Task: estimate the MACE-MPA-0+D3(BJ) (machine-learned potential) result for Sr2Ga2Si2PN5 [P1].
Answer: heat of formation -0.9 eV per atom

Task: estimate the HSE03+SOC result for BaAu₂Bi₂ [P2₁/m].
Answer: calculated band gap 0.0 eV

Task: estimate the PBEsol+DMFT result for Ti₃SiC [Pm3̄m].
Answer: calculated band gap 0.0 eV

As measured, unstrained TaCo2Al (Fm-3m) has an ordered moment of 0.75 μB (for Co).
Task: estimate the PBEsol+SOC result for L21 TaCo₂Al (-0.75% uniaxial deformation along [110]).
Answer: electronic density of states near the Fermi level (within about 0.2 eV) 0.472 states/eV per atom, maximum local spin moment 0.966 μB and maximum absolute m_orb over all atomic sites 0.054 μB

Task: estimate the PET-OMat-S (machine-learned potential) result for Cd₅S₂Se₃ [R3m] ((0001)-plane biaxial strain: -1%).
Answer: ΔE vs. the undeformed cell 1.439 meV atom⁻¹ and mean biaxial stress (tension positive) -0.839 GPa

Task: estimate the MACE-MPA-0 (machine-learned potential) result for NbFe₂In [Fm3̄m] ((110)-plane biaxial strain: +1%).
Answer: ΔE vs. the undeformed cell 2.706 meV atom⁻¹ and mean biaxial stress (tension positive) 2.835 GPa

Task: estimate the DFT-PBEsol result for Sc₂WB₆ [P6/mmm].
Answer: incompressibility 251 GPa

Task: estimate the B1WC result for PbAl₂O₄ [P6₃22] (remark: without LO-TO splitting).
Answer: top zone-centre optical mode 1024 1/cm

Q: What does DFT-PBEsol give for Pd₂In₃ [P3̄m1] (-2% uniaxial deformation along [112̄0]) (remark: doubtful)?
A: The ΔE vs. the undeformed cell is 2.281 meV atom⁻¹.

Task: estimate the DFT-r2SCAN result for SrGaH₅ [F4̄3m].
Answer: heat of formation -0.2 eV per atom

Task: estimate the MACE-MPA-0 (machine-learned potential) result for PtSO4 [I-4].
Answer: heat of formation -0.9 eV per atom

Task: estimate the DFT-r2SCAN result for A15 Ti3Ir [Pm-3n].
Answer: electronic density of states near the Fermi level (within about 0.2 eV) 1.248 states/eV per atom

In the lab, ZnO (P63mc) shows a thermal conductivity of 60 W/(m K) (ceramic, 298 K, 0.5% porosity).
Q: What does PET-OMAD-S (machine-learned potential) give for zinc-blende ZnO?
A: The average κL at 300 K is 50.23 W/m-K and the κl,avg (300 K, no isotope scattering) is 55.60 W/m-K.

Task: estimate the DFT-PBEsol result for CoNiTe₂O₂ [P4mm] ((001)-plane biaxial strain: -1.2%).
Answer: lowest zone-center optical phonon frequency (negative if imaginary) 44.00 1/cm

Q: What does DFT-r2SCAN give for HfTaB₄ [Immm]?
A: The intrinsic resistivity at 300 K is 7 μΩ-cm.

Q: What does HSE06+BSE give for Rb₂CN₂ [C2/m]?
A: The binding energy of the lowest zero-momentum exciton is 0.928 eV and the BSE refractive index at 589 nm is 1.845.

Task: estimate the DFT-PBEsol result for MgSc₃Cu₂ [P4/mmm].
Answer: incompressibility 71 GPa

Task: estimate the PET-OMat-S (machine-learned potential) result for ScAlPAs [Cc].
Answer: incompressibility 64 GPa

Q: What does PET-OMat-S (machine-learned potential) give for BaLaCu2As2 [P-3m1] (remark: without LO-TO splitting)?
A: The top zone-centre optical mode is 203 1/cm.

Q: What does DFT-HSE06 give for KTlS₃ [Cmc2₁]?
A: The calculated band gap is 1.7 eV.

Task: estimate the r2SCAN+rVV10 result for Sc₂MnRu₂Sn [C2/m].
Answer: electronic density of states near the Fermi level (within about 0.4 eV) 0.367 states/eV per atom, electron spin polarization in an energy window around EF -6.13 % and maximum local spin moment 3.755 μB

Q: What does DFT-r2SCAN give for In₃Al₂NAs₄ [Imm2] (lattice parameters set to In₃Al₂NP₄ values)?
A: The electronic density of states near the Fermi level (within about 0.2 eV) is 0.014 states/eV per atom.

Q: What does DFT-r2SCAN give for Mo₃W₅ [C2] (lattice parameters set to Nb₃W₅ values)?
A: The mean NN distance is 2.777 Å and the avg. NN distance at the Mo site (8 neighbors) is 2.781 Å.

Task: estimate the DFT-HSE06 result for LuCoIn5 [P4/mmm].
Answer: volume per atom 22 Å³ per atom